DFT results

HSE predicts that LuTeCl (P4/nmm) has an atomic volume of 24.4 Å3/atom.
r2SCAN+rVV10 gives spinel MgV2O4 (-1.6% strain applied along the [001] axis) (remark: not the ground state) an atomic volume of 10.5 Å3/atom. In experiments on unstrained MgV2O4 (Fd-3m), the volume is 10.66 Å³/atom (diffraction).
GFN1-xTB (tight binding) gives rhombohedral Nb3MoS8 (R3m, rhombohedral) ((0001) biaxial strain, ε = -1.5%) (remark: doubtful: it relaxed to a cell whose proportions differ from the given one's by over 8%) an atomic volume of 15.7 Å3/atom.
r²SCAN predicts that monoclinic Ba3Mg2ZnCu6 (C2/m, monoclinic) has an atomic volume of 24.0 Å3/atom.
PET-OMat-S (machine-learned potential) predicts that tetragonal CoAlGe (P4/nmm, tetragonal) ((110) biaxial strain, ε = +1%) has an atomic volume of 14.5 Å3/atom.
r²SCAN gives LaGaAl3 (I4mm) an atomic volume of 20.7 Å3/atom.
HISS+SOC predicts that rhombohedral Sn5S4Se (R-3m, rhombohedral) has an atomic volume of 24.9 Å3/atom.
r2SCAN-L predicts that Ag4Au2TaNbS8 (P-4m2) has an atomic volume of 27.8 Å3/atom.
PET-OMat-S (machine-learned potential) gives monoclinic Cu2ScAlCl8 (C2, monoclinic) an atomic volume of 28.4 Å3/atom.
MACE-MPA-0 (machine-learned potential) gives MnRh2Al3 (P4/mmm) (+1% biaxial strain in the (110) plane) an atomic volume of 13.5 Å3/atom.
optB88-vdW gives C15 TaCr2 ((111) biaxial strain, ε = +2.25%) an atomic volume of 14.0 Å3/atom. Experimentally, unstrained TaCr2 (P63/mmc) has a volume of 14.11 Å³/atom (diffraction).
HSE predicts that orthorhombic Ca2RhCuGa (Imm2, orthorhombic) has an atomic volume of 21.1 Å3/atom.
r²SCAN gives hexagonal Sc3Co (P63/mmc, hexagonal) an atomic volume of 19.3 Å3/atom.
rSCAN predicts that tetragonal SiGeO4 (I-4m2, tetragonal) has an atomic volume of 9.5 Å3/atom.
HSE gives monoclinic Sr2Li2HfSe5 (C2/m, monoclinic) ((001) biaxial strain, ε = -0.5%) an atomic volume of 24.4 Å3/atom.
GGA-PBEsol gives NaCl-type MgTe ((001) biaxial strain, ε = +1.5%) an atomic volume of 26.3 Å3/atom. Experiment gives unstrained MgTe (P63mc) a volume of 32.42 Å³/atom (diffraction).